DFT results

rhombohedral yttrium orthoaluminate (YAlO3) (R-3c), +0.5% biaxial strain in the (0001) plane
functional: PET-MAD-S 1.6 (machine-learned potential)
remark: without LO-TO splitting
top optical phonon: 765 cm⁻¹

rhombohedral copper nickel oxide (Cu5NiO8) (R-3m)
functional: MACE-MPA-0 (machine-learned potential)
remark: without LO-TO splitting
top optical phonon: 537 cm⁻¹

rhombohedral hafnium tungsten nitride (Hf3W2N5) (R-3m)
functional: MACE-MPA-0 (machine-learned potential)
remark: without LO-TO splitting
top optical phonon: 480 cm⁻¹

hexagonal intermetallic RhCo (P-6m2), +1.2% biaxial strain in the (10-10) plane
functional: SevenNet-l3i5 (machine-learned potential)
remark: without LO-TO splitting
top optical phonon: 302 cm⁻¹

cubic silver iodide (AgI) (Fm-3m)
functional: GFN1-xTB (tight binding)
remark: without LO-TO splitting
top optical phonon: 52 cm⁻¹
lab value: AgI (P63mc): highest zone-centre phonon = 112 cm⁻¹ (nanostructure, Raman scattering)

antifluorite lithium oxide, +3.6% biaxial strain in the (110) plane
functional: PBE+D3
remark: without LO-TO splitting
top optical phonon: 546 cm⁻¹
lab value: unstrained Li2O (antifluorite, Fm-3m): highest zone-centre phonon = 520 cm⁻¹ (powder, Raman spectroscopy)

monoclinic TeCrO6 (Pm)
functional: PBE+D3(BJ)
remark: without LO-TO splitting
top optical phonon: 1034 cm⁻¹

tetragonal B2Te5 (I4/m)
functional: PW91
remark: without LO-TO splitting
top optical phonon: 617 cm⁻¹

tin diselenide (SnSe2), isolated sheet, on the lattice of SnS2
functional: PET-OMAD-S (machine-learned potential)
remark: without LO-TO splitting
top optical phonon: 271 cm⁻¹

tetragonal iridium platinum nickel germanide (IrPt2NiGe2) (P-4m2)
functional: SevenNet-l3i5 (machine-learned potential)
remark: without LO-TO splitting
top optical phonon: 264 cm⁻¹

rhombohedral Mg2TiSiO6 (R3)
functional: rigid-ion Morse (force field)
remark: without LO-TO splitting
top optical phonon: 857 cm⁻¹

BaMg2P2 (P-3m1)
functional: PBEsol
remark: without LO-TO splitting
top optical phonon: 302 cm⁻¹

orthorhombic ruthenium vanadium oxide (RuVO4) (Cmmm)
functional: SevenNet-0 (machine-learned potential)
remark: doubtful: it relaxed to a cell whose proportions differ from the given one's by over 8%; without LO-TO splitting
top optical phonon: 619 cm⁻¹

fluorite-type PtSn2, -1.6% biaxial strain in the (001) plane
functional: PBE
remark: without LO-TO splitting
top optical phonon: 143 cm⁻¹

rhombohedral zinc mercury telluride (ZnHgTe2) (R3m)
functional: PBE
remark: without LO-TO splitting
top optical phonon: 164 cm⁻¹

ZrTe (P-6m2), +0.75% biaxial strain in the (0001) plane
functional: PBE
remark: without LO-TO splitting
top optical phonon: 199 cm⁻¹

rhombohedral Bi2Sb2S3Se3 (R3m)
functional: PET-OMat-S+D3(BJ) (machine-learned potential)
remark: without LO-TO splitting
top optical phonon: 263 cm⁻¹

tetragonal ruthenium palladium germanide (RuPdGe) (P4/nmm)
functional: PET-OMat-S (machine-learned potential)
remark: without LO-TO splitting
top optical phonon: 269 cm⁻¹

tetragonal Sc3Si2N3O4 (I-4m2)
functional: SevenNet-0 (machine-learned potential)
remark: without LO-TO splitting
top optical phonon: 965 cm⁻¹

VCoSi (F-43m), +3% biaxial strain in the (001) plane, other dimensions held
functional: PBEsol
remark: without LO-TO splitting
top optical phonon: 350 cm⁻¹

hexagonal TaSiC2 (P63mc)
functional: SevenNet-0 (machine-learned potential)
remark: doubtful: it relaxed to a cell whose proportions differ from the given one's by over 8%; without LO-TO splitting
top optical phonon: 758 cm⁻¹

CsAu (Pm-3m)
functional: PBE+D3(BJ)
remark: without LO-TO splitting
top optical phonon: 59 cm⁻¹

NaAg2AsS4 (I-42m)
functional: SevenNet-l3i5 (machine-learned potential)
remark: without LO-TO splitting
top optical phonon: 366 cm⁻¹

LiNa2CuSe2 (P-6m2)
functional: PET-OMAD-S (machine-learned potential)
remark: without LO-TO splitting
top optical phonon: 460 cm⁻¹